DFT results

Calculations on AlNbO4 in P2/c (temperature: 300, grain: 20) with hybrid DFT (HSE06) yield a BTE-calculated κ_latt in the direction of easiest heat flow at 300 K (DFT-HSE06) of 13.02 W/mK, a κ_L,avg (300 K, isotopically pure, BTE, HSE06) of 10.24 W/mK, a four-phonon scattering rate normalized to the total rate for heat-carrying phonons at 300 K (BTE at the HSE06 level) of 3.8 %, a phonon mean free path at 50% cumulative lattice thermal conductivity at 300 K (BTE, HSE06) of 27.1 nm, a lattice thermal conductivity κ_a at 300 K (Boltzmann transport, HSE06 hybrid functional) of 11.30 W/mK and a lattice thermal conductivity along the b axis at 300 K from the Boltzmann transport equation with HSE06 of 6.82 W/mK. Experiment gives AlNbO4 (C2/m) a thermal conductivity of 2 W/(m K) (polycrystal, 90.6% dense, 298 K, laser flash with DSC heat capacity).